Task: estimate the PBEsol result for CuCd2Zn5O8 in P3m1, no. 156.
Answer: volume 12.7 Å³/atom

Q: What does PBEsol give for Sb5AlAs6 in P-4m2, no. 115 (at 6 GPa)?
A: The volume is 25.6 Å³/atom.

Task: estimate the PBE result for wurtzite BP in P63mc.
Answer: volume 11.7 Å³/atom
Measurements on BP (F-43m) find a volume of 11.68 Å³/atom (diffraction).

Q: What does PET-MAD-S 1.6 (machine-learned potential) give for In3GaP3Sb in Pm, no. 6 (-0.5% uniaxial strain along [010])?
A: The volume is 26.4 Å³/atom.

Task: estimate the rev-vdW-DF2 result for In5Ga3Te8 in P3m1, no. 156.
Answer: volume 33.9 Å³/atom

Task: estimate the PBE+D3(BJ) result for AgAlS2 (silver aluminum disulfide) in P3m1, no. 156 (+1% uniaxial strain along [1-100]).
Answer: volume 18.0 Å³/atom
Experiment gives unstrained AgAlS2 (P3m1) a volume of 18.14 Å³/atom (diffraction).

Task: estimate the PBE result for Ba2Zr2Se3Te3 in P-6m2, no. 187.
Answer: volume 32.3 Å³/atom

Q: What does rigid-ion Morse (force field) give for ZrTiO4 in Pmc21?
A: The volume is 11.9 Å³/atom.